Compound & Symmetry & Case & measured & Functional & Remark & Result \\
\hline
Sc$_{2}$Li$_{2}$SiGe$_{3}$O$_{12}$ & P1 & - & - & rigid-ion Morse (force field) & - & average volume per atom 12.0 Å³ per atom \\
A7 elemental antimony & - & at p = 2 GPa & - & LDA+SOC & doubtful & average DOS within approximately ±0.2 eV of the Fermi level 0.091 states/eV per atom \\
rock-salt silver monochloride & - & - & electron mass = 0.43 m_e (polaron mass, cyclotron resonance) & TASK & - & electron band mass 0.30 m0 \\
Mn2K2RbF7 & I4/mmm & biaxial ε_∥ = +1.5%, (001) plane & - & PBE0 & not the ground state & calculated band gap E$_{g}$ 4.97 eV \\
zinc metasilicate & Imm2 & input structure: Imm2 & ZnSiO3 (C2/c): volume = 11.05 Å³/atom (diffraction) & MACE-MPA-0 (machine-learned potential) & - & average volume per atom 9.2 Å³ per atom \\
Pb$_{4}$S$_{2}$SeTe & P2/m & - & - & optB88-vdW & - & average volume per atom 30.1 Å³ per atom \\
T2-Al$_{2}$MgC$_{2}$ & - & - & volume = 11.49 Å³/atom (298 K, diffraction) & PET-OMAD-S (machine-learned potential) & - & average volume per atom 11.3 Å³ per atom \\
GeSi$_{5}$ & P2/m & - & - & LDA & doubtful & electron band mass 0.26 m0 \\
Ta$_{2}$GeC & P3m1 & - & - & SevenNet-l3i5 (machine-learned potential) & without LO-TO splitting & highest-frequency Γ mode without LO–TO splitting 704 cm^-1 \\
zinc-blende CdTe & F-43m & - & hole mass = 0.63 m_e, shear modulus = 13.9 GPa (polycrystal), Young's modulus = 38.4 GPa, C11 = 53.5 GPa (cubic), C12 = 36.81 GPa (zincblende, 298 K) & LDA & - & directionally averaged hole effective mass (harmonic mean) 0.126 m0; shear modulus (VRH average) 15.32 GPa; Young's modulus (Voigt–Reuss–Hill average) 41.39 GPa; C11 58.46 GPa; C12 40.05 GPa \\
B1 potassium fluoride & - & under uniaxial strain of -2% in the [001] direction & unstrained KF (Fm-3m): volume = 19.11 Å³/atom (diffraction) & revPBE+D3(BJ) & - & average volume per atom 19.0 Å³ per atom \\
tantalum niobium vanadium oxide TaNb$_{2}$VO$_{10}$ & Pm & -1.5% (001) biaxial strain & - & PET-OMat-S+D3(BJ) (machine-learned potential) & - & total energy per atom referenced to zero strain 4.125 meV/atom; mean in-plane stress (negative in compression) -3.304 GPa \\
atokite (Pd$_{3}$Sn) & - & - & - & GGA-PBEsol & - & isotropic aggregate V$_{P}$ 4.811 km s⁻¹; speed of sound (shear waves, polycrystal) 2.397 km s⁻¹; θ$_{D}$ from elastic constants 319.8 K \\
bismuth tantalum selenide BiTaSe$_{4}$ & P$\bar{6}$m2 & (0001)-plane biaxial strain: +3%, cell clamped out of plane & - & LDA & - & average DOS within approximately ±0.2 eV of the Fermi level 0.763 states/eV per atom \\
MnFeCo$_{3}$Pt$_{3}$ intermetallic & R$\bar{3}$m & - & - & PET-OMat-S (machine-learned potential) & - & shear modulus (VRH average) 94.02 GPa; Young's modulus (Voigt–Reuss–Hill average) 236.1 GPa; C11 324.5 GPa; C12 104.8 GPa; C13 65.94 GPa; C33 326.9 GPa \\
ScSbO$_{4}$ & Cmmm & - & - & LDA & - & calculated band gap E$_{g}$ 1.32 eV \\